{"compound": "PrTeCl", "space_group": "P4/nmm", "method": "r2SCAN+rVV10", "effective mass of electrons in the (001) plane [m0]": 0.30, "electron effective mass along c [m0]": 0.82}
{"compound": "Ga1 Mg2 N4 V1", "space_group": "Pmn2_1, #31", "method": "DFT-r2SCAN", "electron effective mass along c [m0]": 2.5, "m_e* along a [m0]": 3.1, "b-axis electron effective mass [m0]": 11}
{"compound": "Ga2 I6 Zr1", "space_group": "R-3, #148", "method": "r2SCAN+rVV10", "effective mass of electrons in the (001) plane [m0]": 4.4, "electron effective mass along c [m0]": 4.4}
{"compound": "Cl19 Li1 Nb6", "space_group": "Pmma, #51", "method": "r2SCAN+rVV10", "electron effective mass along c [m0]": 8.7, "m_e* along a [m0]": 10, "b-axis electron effective mass [m0]": 15}
{"compound": "C8H4Br3N", "space_group": "P2_1/c, #14", "method": "r2SCAN+rVV10", "b-axis electron effective mass [m0]": 1.8}
{"compound": "K2PtSe2", "space_group": "Immm", "method": "r2SCAN+rVV10", "m_e* along a [m0]": 0.32, "b-axis electron effective mass [m0]": 0.45, "electron effective mass along c [m0]": 20}
{"compound": "Mn1 O6 Pa1 Ti1", "space_group": "C2/c, #15", "method": "r2SCAN+U", "electron effective mass at 2° from [101] [m0]": 2.0, "b-axis electron effective mass [m0]": 2.3, "electron effective mass at 26° from [10−1] [m0]": 20}
{"compound": "Cl7 In1 Sn3", "space_group": "C2/m, #12", "method": "r2SCAN+rVV10", "m_n* at 15° to the bc-plane normal [m0]": 0.60, "b-axis electron effective mass [m0]": 1.3, "electron effective mass along a direction 15° from [001] [m0]": 1.4}
{"compound": "C8H2CdCl2O4", "space_group": "P2_1/c, #14", "method": "r2SCAN+rVV10", "electron effective mass along c [m0]": 2.1, "b-axis electron effective mass [m0]": 12}
{"compound": "Li14 O14 Pd3 Rb2", "space_group": "Immm, #71", "method": "DFT-r2SCAN", "m_e* along a [m0]": 4.6, "electron effective mass along c [m0]": 12, "b-axis electron effective mass [m0]": 14}
{"compound": "LaBr2F", "space_group": "R3m", "method": "r2SCAN+rVV10", "effective mass of electrons in the (001) plane [m0]": 44, "electron effective mass along c [m0]": 40}
{"compound": "B1 H1 K1 O9 P2 Sc1", "space_group": "P-1, #2", "method": "DFT-r2SCAN", "electron effective mass at 5° from [1−10] [m0]": 17, "electron effective mass along a direction 6° from [001] [m0]": 33}
{"compound": "C8H18N2O12Se2V2", "space_group": "P-1, #2", "method": "r2SCAN+U+rVV10", "effective electron mass at 7° to the ab-plane normal [m0]": 14}
{"compound": "CuMgCl3", "space_group": "P21/m", "method": "r2SCAN+rVV10", "conduction-band effective mass along the bc-plane normal [m0]": 0.33, "b-axis electron effective mass [m0]": 0.34, "electron effective mass along c [m0]": 0.49}
{"compound": "CdAs2", "space_group": "P41212", "lab value": "CdAs2 (I4122): electron mass 0.58 m_e (in the basal plane, cyclotron resonance), electron mass 0.15 m_e (along c, cyclotron resonance)", "method": "r2SCAN+rVV10", "effective mass of electrons in the (001) plane [m0]": 0.16, "electron effective mass along c [m0]": 0.15}
{"compound": "O10 P2 V2 Zn1", "space_group": "Fdd2, #43", "method": "r2SCAN+U", "m_e* along a [m0]": 1.3, "electron effective mass along c [m0]": 3.0}
{"compound": "CdVSbO6", "space_group": "P-31c", "method": "DFT-r2SCAN", "effective mass of electrons in the (001) plane [m0]": 0.88}
{"compound": "Cs1 Ge1 Sc1 Se3", "space_group": "P2_1/m, #11", "method": "r2SCAN+rVV10", "b-axis electron effective mass [m0]": 0.17, "effective mass of electrons at an angle of 15° to the crystallographic a axis [m0]": 1.7, "effective electron mass at 15° to the ab-plane normal [m0]": 6.0}
{"compound": "Cs1 F4 Li1 Na2", "space_group": "Cmcm, #63", "method": "DFT-r2SCAN", "electron effective mass along c [m0]": 0.50, "m_e* along a [m0]": 0.53, "b-axis electron effective mass [m0]": 0.61}
{"compound": "K3 Pu2 Te6 Zr1", "space_group": "C2/m, #12", "method": "r2SCAN+rVV10", "b-axis electron effective mass [m0]": 2.5, "effective mass of electrons at an angle of 5° to the crystallographic a axis [m0]": 3.1, "effective electron mass at 5° to the ab-plane normal [m0]": 20}
{"compound": "Cl1 O4 Tm3", "space_group": "Cmcm, #63", "method": "DFT-r2SCAN", "m_e* along a [m0]": 0.37, "electron effective mass along c [m0]": 0.47, "b-axis electron effective mass [m0]": 0.58}
{"compound": "S4 Sr2 U1", "space_group": "Pbam, #55", "method": "r2SCAN+rVV10", "electron effective mass along c [m0]": 2.2, "b-axis electron effective mass [m0]": 3.7, "m_e* along a [m0]": 4.8}
{"compound": "F1 H1 K1 O3 P1", "space_group": "P2_1, #4", "method": "DFT-r2SCAN", "b-axis electron effective mass [m0]": 0.55, "effective mass of electrons in the plane perpendicular to that direction [m0]": 0.56}
{"compound": "KNi2(SeO4)2(OH)·H2O", "space_group": "Cm, #8", "method": "r2SCAN+U", "electron effective mass at 10° from [10−1] [m0]": 0.54, "b-axis electron effective mass [m0]": 0.65, "effective electron mass m*_e (∥ [101]) [m0]": 0.67}